compound & symmetry & functional & result & experiment \\
\hline
As2Se2S & P-1 & HSE06 & calculated E_g^dir 1.18 eV; calculated energy gap including spin-orbit interaction 1.10 eV & As2Se2S (amorphous): optical gap = 1.62 eV (298 K, glass; edge at 15% transmission, 0.178 cm thick (absorption about 8 cm-1), optical transmission) \\
ZnRu2O6 & P42/mnm, no. 136 & HSE06 & calculated E_g^dir 1.42 eV & - \\
C18H18O2S2 & P21/c, no. 14 & HSE06 & calculated E_g^dir 4.16 eV; calculated energy gap including spin-orbit interaction 3.97 eV & - \\
K3Al2(PO4)3 & Pna21, no. 33 & HSE06 & calculated E_g^dir 6.29 eV; calculated energy gap including spin-orbit interaction 6.29 eV & - \\
magnesium telluride (MgTe) & R-3m, no. 166 & HSE06 & calculated E_g^dir 3.36 eV; calculated energy gap including spin-orbit interaction 3.16 eV; calculated lowest direct bandgap including spin-orbit interaction 3.18 eV & MgTe (F-43m): band gap = 3.6 eV, band gap = 3.67 eV (2 K) \\
MgInGaO4 & R3m, no. 160 & HSE06 & calculated E_g^dir 3.91 eV; calculated energy gap including spin-orbit interaction 3.75 eV & - \\
C9H4N3OSTl & P21/c, no. 14 & HSE06 & calculated E_g^dir 3.13 eV; calculated energy gap including spin-orbit interaction 2.87 eV; calculated lowest direct bandgap including spin-orbit interaction 3.12 eV & - \\
ordered PbSe0.5S0.5 & R-3m, no. 166 & HSE06 & calculated E_g^dir 0.76 eV; calculated energy gap including spin-orbit interaction 0.22 eV; calculated lowest direct bandgap including spin-orbit interaction 0.22 eV & PbSe0.5S0.5 (alloy, Fm-3m): band gap = 0.33 eV (300 K) \\
magnesium manganite (MgMn2O4) & I41/a, no. 88 & HSE06 & calculated E_g^dir 2.91 eV & - \\
RbPd2Se3 & P-3m1, no. 164 & r²SCAN+rVV10 & calculated E_g^dir 0.89 eV & - \\
K2La2PaSe6 & C2/m, no. 12 & HSE06 & calculated E_g^dir 2.17 eV & - \\
C2H16N2Na4O16P4Zn & P-1, no. 2 & HSE06 & calculated E_g^dir 6.75 eV; calculated energy gap including spin-orbit interaction 6.65 eV & - \\
VSbO2Br & P21/m, no. 11 & HSE06 & calculated E_g^dir 3.01 eV; calculated energy gap including spin-orbit interaction 2.97 eV & - \\
TlYI4 & C2/m, no. 12 & HSE06 & calculated E_g^dir 2.72 eV; calculated energy gap including spin-orbit interaction 2.31 eV; calculated lowest direct bandgap including spin-orbit interaction 2.53 eV & - \\
Li2BaTcCl8 & P-1, no. 2 & HSE06 & calculated E_g^dir 3.02 eV & - \\
Cs3LaNb2O8 & P-3m1, no. 164 & HSE06 & calculated E_g^dir 5.99 eV; calculated energy gap including spin-orbit interaction 5.88 eV & - \\